Calculated properties

We ran HSE06 hybrid DFT on cubic antiperovskite lithium oxychloride and found that its computed band gap is 6.43 eV.

When Sr4Ag3Zn (Pmm2) is calculated with r2SCAN meta-GGA, the least plasma energy over polarisations is 3.00 eV, the ratio of the second-greatest to the greatest of the three principal plasma energies is 0.80, the share of sunlight that a flat surface absorbs is 31 %, the transmittance of daylight through a film 200 nm thick is 0.00 %, the plasmonic quality −ε1/ε2 at 555 nm is 1.13 and the reflectance at 555 nm is 65 %.

We ran r2SCAN meta-GGA on YMn4In4Al4 (I4/mmm) and found that its bulk modulus is 78 GPa.

When BaTh2S5 (P21/c) is calculated with r²SCAN+rVV10, the energy of formation is -2.42 eV per atom.

When Ruddlesden-Popper strontium orthotitanate (I4/mmm) is calculated with HSE06 hybrid DFT, the computed least direct gap is 3.72 eV and the computed band gap with spin-orbit coupling is 3.54 eV. Experimentally, it has a band gap of 3.33 eV (Ruddlesden-Popper n=1 layered perovskite, tetragonal, powder, UV-Vis diffuse reflectance).

We ran HSEsol, of the electrons alone, at long wavelengths on MgZnS2 (P-4m2) and found that its birefringence is 0.025 and its refractive index is 2.117.

We ran r²SCAN+U on MnFe3Nb8O24 (P2) and found that its density is 5.36 g/cm³ and its energy above competing phases is 0 meV/atom.

We ran Boltzmann equation in r²SCAN on Sr3Ga3TaSi2O14 (P321) and found that its share of the lattice thermal conductivity that is tunnelling between modes at 300 K by the Boltzmann equation in r2SCAN is 27.00 %, its ratio of the best direction's lattice thermal conductivity to the worst's at 300 K by the Boltzmann equation in r2SCAN is 1.64, its lattice thermal conductivity in its worst direction at 300 K by the Boltzmann equation in r2SCAN is 1.41 W/(m K), its mean width of the phonons, as a share of their frequency, in r2SCAN at 300 K is 2.9 % and its mean lattice thermal conductivity at 300 K by the Boltzmann equation in r2SCAN is 1.71 W/(m K).